First-principles data

RPA@r2SCAN gives KTaO3 (Pm-3m) (started as P4mm) (remark: doubtful: it includes the strain energy of another functional's geometry) a ΔHf of -2.88 eV per atom. In experiments on KTaO3 (Pm-3m), the formation enthalpy is -1408 kJ/mol (perovskite, powder, calorimetry).
r2SCAN gives trigonal Be2LiNaP2 (P-3m1) a ΔHf of -0.61 eV per atom.